DFT results

Compound  Space group  Case  Theory  Calculated bandgap [eV]  experimental value
TaPtS4  P2/m  on the lattice of TaPtSe4  rev-vdW-DF2  0.0  -
Ti3Mo3C2N4  P3m1  -  DFT-PBE  0.0  -
delafossite YCuO<sub>2</sub>  R-3m, #166  -  DFT-PBE  2.6  YCuO2 (phase not stated): optical gap 3.5 eV
TiWO<sub>5</sub>  I4mm, #107  keeping the SnWO<sub>5</sub> lattice  DFT-PBE  0.7  -
TiNbCN  P4/mmm, #123  -  DFT-r2SCAN  0.0  -
YAl<sub>3</sub>Te<sub>4</sub>  I422, #97  keeping the YIn<sub>3</sub>Te<sub>4</sub> lattice  DFT-PBE  0.0  -
fluorite CaF<sub>2</sub>  -  -  HSE06@PBE  9.5  band gap 11.6 eV
AlBN<sub>2</sub>  P-4m2, #115  -  DFT-HSE06  4.4  -
Mg<sub>3</sub>CdZn<sub>4</sub>O<sub>8</sub>  Pm, #6  -  DFT-HSE06  2.8  -
ordered Ga<sub>1.5</sub>Al<sub>0.5</sub>O<sub>3</sub>  Cm, #8  under uniaxial strain of -0.75% in the [001] direction  DFT-PBE  2.5  Ga1.5Al0.5O3 (alloy, monoclinic beta, C2/m): band gap 5.15 eV (film, XPS energy loss onset)
Nb<sub>2</sub>ZrO<sub>6</sub>  Immm, #71  -  DFT-PBEsol  0.0  -
LaLuAl2O6  R32  +2% biaxial strain in the (0001) plane  PBE0@PBE  7.3  -
ordered Hf<sub>0.25</sub>Zr<sub>0.75</sub>O<sub>2</sub>  Amm2, #38  +1.5% isotropic strain within the (001) plane  DFT (LDA)  3.7  -
rocksalt BaSe  -  -0.75% isotropic strain within the (001) plane  PBE+D3(BJ)  1.9  unstrained BaSe (NaCl structure, Fm-3m): band gap 3.42 eV (2 K, indirect, X-Gamma)
Fe4C  Pm-3m  on the lattice of V4C  LDA (VWN)  0.0  -
Co<sub>5</sub>NiGe<sub>3</sub>Si<sub>3</sub>  Imm2, #44  -  DFT (LDA)  0.0  -